Simulation summary

Q: What does DFT-r2SCAN give for Sn3Si2 (Imm2) (under uniaxial strain of +0.5% in the [010] direction) (remark: without LO-TO splitting)?
A: The top zone-centre optical mode is 384 cm-1.

In the lab, NiSi (Pnma) shows a highest zone-centre phonon of 398 cm⁻¹ (film, Raman scattering at room temperature).
Task: estimate the MACE-MPA-0 (machine-learned potential) result for B20 NiSi (P213) (remark: without LO-TO splitting).
Answer: top zone-centre optical mode 359 cm-1

Q: What does DFT-r2SCAN give for Cu2CaSiS4 (I-42m) (under uniaxial strain of +1.6% in the [100] direction) (remark: without LO-TO splitting)?
A: The top zone-centre optical mode is 517 cm-1.

Q: What does DFT-HSE06 give for BiNaFr2H2F4 (I4/mmm) (remark: without LO-TO splitting)?
A: The top zone-centre optical mode is 1174 cm-1.

Q: What does PET-OMAD-S (machine-learned potential) give for B2NP (P-4m2) (pressure: 4 GPa) (remark: without LO-TO splitting)?
A: The top zone-centre optical mode is 917 cm-1.

Q: What does PET-OMat-S (machine-learned potential) give for NiZnHf (I4mm) (remark: without LO-TO splitting)?
A: The top zone-centre optical mode is 213 cm-1.

Task: estimate the r2SCAN+D3(BJ) result for C2F6S (P21/m) (remark: without LO-TO splitting).
Answer: top zone-centre optical mode 1822 cm-1

Q: What does MACE-MPA-0 (machine-learned potential) give for Mo5W3 (P4/mmm) (at the lattice parameters of W3Cr5) (remark: without LO-TO splitting)?
A: The top zone-centre optical mode is 341 cm-1.

Q: What does PET-OMat-S (machine-learned potential) give for Al2CuTi (Fm-3m) (remark: without LO-TO splitting)?
A: The top zone-centre optical mode is 327 cm-1.

Task: estimate the DFT (LDA) result for ZnCsSb (F-43m) (remark: without LO-TO splitting).
Answer: top zone-centre optical mode 110 cm-1

Task: estimate the DFT-r2SCAN result for Mg4SSe2Te (P-4m2) (+1.6% axial strain along [110] at fixed cross-section) (remark: without LO-TO splitting).
Answer: top zone-centre optical mode 336 cm-1

Q: What does DFT-PBEsol give for Ge7Si3 (R3m) (biaxially strained by +2.4% in the (11-20) plane) (remark: without LO-TO splitting)?
A: The top zone-centre optical mode is 436 cm-1.

Q: What does DFT-PBEsol give for NaScF4 (P4/mmm) (remark: without LO-TO splitting)?
A: The top zone-centre optical mode is 454 cm-1.

When Te (P3121) is measured, the highest zone-centre phonon is 140 cm⁻¹ (trigonal, 300 K, Raman scattering).
Task: estimate the DFT-PBEsol result for Te (P3121) (remark: doubtful: it relaxed to a cell whose proportions differ from the given one's by over 8%; without LO-TO splitting).
Answer: top zone-centre optical mode 126 cm-1

Q: What does DFT-r2SCAN give for NiPdAg3 (P2/m) (pressure: 8 GPa) (remark: doubtful; without LO-TO splitting)?
A: The top zone-centre optical mode is 253 cm-1.

Q: What does DFT-r2SCAN give for Sn3As4 (I-43d) (remark: without LO-TO splitting)?
A: The top zone-centre optical mode is 227 cm-1.

Task: estimate the DFT-PBEsol result for BiSb3O8 (C2) ((001) in-plane biaxial strain of +3%, no out-of-plane cell relaxation) (remark: without LO-TO splitting).
Answer: top zone-centre optical mode 710 cm-1

Task: estimate the DFT-r2SCAN result for Lu4Al3N7 (R3m) (remark: without LO-TO splitting).
Answer: top zone-centre optical mode 717 cm-1

Q: What does DFT-r2SCAN give for Ag4ScZr3 (I4mm) (remark: without LO-TO splitting)?
A: The top zone-centre optical mode is 231 cm-1.

Task: estimate the DFT (LDA) result for CsPN2 (Fd-3m) (remark: without LO-TO splitting).
Answer: top zone-centre optical mode 1197 cm-1

Task: estimate the PET-MAD-S 1.6 (machine-learned potential) result for Bi2CsF7 (Cmmm) (+1.5% axial strain along [001] at fixed cross-section) (remark: without LO-TO splitting).
Answer: top zone-centre optical mode 448 cm-1

Task: estimate the DFT (LDA) result for herzenbergite (SnS) (under uniaxial strain of -2.25% in the [010] direction) (remark: doubtful: it relaxed to a cell whose proportions differ from the given one's by over 8%; without LO-TO splitting).
Answer: top zone-centre optical mode 272 cm-1

Q: What does DFT-r2SCAN give for MgY3N (Pm-3m) (+3% biaxial strain in the (001) plane) (remark: without LO-TO splitting)?
A: The top zone-centre optical mode is 372 cm-1.

Task: estimate the DFT-r2SCAN result for AlGaAsSb (Pmc21) (biaxially strained by +1% in the (100) plane) (remark: without LO-TO splitting).
Answer: top zone-centre optical mode 344 cm-1